Formula & Symmetry & Case & experiment & Functional & V/N [Å³ per atom] \\
\hline
trigonal GaAl$_{2}$N$_{2}$As & P3m1 & - & - & r²SCAN & 14 \\
trigonal Mg$_{2}$Ga$_{2}$S$_{5}$ & P$\bar{3}$m1 & - & - & r2SCAN+D3(BJ) & 20 \\
tetragonal AgGaS$_{2}$ & P$\bar{4}$m2 & - & AgGaS2 (I-42d): volume 21.30 Å³/atom (diffraction) & PET-OMat-S (machine-learned potential) & 22 \\
1T-NbS$_{2}$ & P$\bar{3}$m1 & under 1 GPa pressure & - & GFN1-xTB (tight binding) & 15 \\
Rb2InBiI6 & R3 & - & - & GGA-PBEsol & 47 \\
Ba2BiTaO6 & R-3 & at 6 GPa & - & vdW-DF-cx & 15 \\
monoclinic Sc$_{4}$AgZn$_{2}$Al & C2/m & C2/m site ordering & - & GGA-PBEsol & 19 \\
tetragonal Rb$_{2}$NiF$_{5}$ & P4/mmm & without spin polarization & - & GGA-PBEsol & 18 \\
monoclinic As$_{2}$Se$_{3}$ & C2/m & under 4.5 GPa pressure & As2Se3 (C2/m) at ambient pressure: volume 23.13 Å³/atom (diffraction) & rev-vdW-DF2 & 21 \\
orthorhombic TlPbIBr$_{2}$ & Cmc2$_{1}$ & - & - & GGA-PBEsol & 35 \\
Ta2NbIr3Ga3 & Amm2 & - & - & GGA-PBEsol & 15 \\
tetragonal Fe$_{4}$MnPd$_{2}$Ni & P4/mmm & - & - & MACE-MPA-0 (machine-learned potential) & 13 \\